Computed values

Nb1 S3 Se1 W1 [P3m1, #156], +1.5% biaxial strain parallel to (0001); LDA; density of states within about 0.2 eV of the Fermi energy 0.471 states/eV per atom
H1 Li1 O1 [R3m, #160], -4.5% uniaxial deformation along [0001], cell otherwise fixed; HSE03; calculated lowest direct band-gap energy E_dir 6.611 eV
vacancy-ordered double perovskite Cs2SnCl6, -0.75% biaxial strain parallel to (001); AM05; calculated lowest direct band-gap energy E_dir 2.791 eV [experiment: unstrained Cs2SnCl6 (Fm-3m): optical gap 4.89 eV (powder, diffuse reflectance)]
3C-SiC; HSE06; calculated energy gap 2.2 eV [experiment: band gap 2.42 eV (cubic)]
F1 O1 V1 [R-3m, #166]; PBEsol; V/N 10 Å³/atom
B2NAs [P-4m2], -1% biaxial strain in the (110) plane; r²SCAN (remark: doubtful: differences from other cells or methods may come from unequal k-meshes, smearings or other settings); min. optical phonon freq. at Γ (imag. as negative) 325.3 cm-1
B4 Co1 Fe3 [Imm2, #44], uniaxial strain ∥ [100]: -0.5%; PBE; total magnetic moment per atom 0.5 μ_B/atom
ordered MgSe0.8Te0.2 [I-4m2, #119]; revPBE+D3(BJ); ΔHf -1.1 eV per atom
In1 Ir1 Pt2 [P4/mmm, #123]; MACE-MPA-0 (machine-learned potential); single-crystal elastic constant C44 96.08 GPa; polycrystalline Poisson's ratio ν (Hill average) 0.346; polycrystalline P-wave velocity 4.116 km/s; transverse wave speed cT in a polycrystalline solid 1.996 km/s; elastic-constant Debye temperature TD 263.7 K
Ca2 O6 Pt1 Ti1 [C2/m, #12], -0.5% biaxial strain parallel to (010); PBEsol; maximum first-shell Ti–neighbour separation r_max 2.014 Å; strain component in the direction normal to (010) 0.219 %
Ge1 O2 Zn1 [P4/nmm, #129]; vdW-DF-cx; V/N 13 Å³/atom
hcp Ag [P63/mmc, #194], uniaxial strain ∥ [0001]: -1%; PBE; min. optical phonon freq. at Γ (imag. as negative) 69.29 cm-1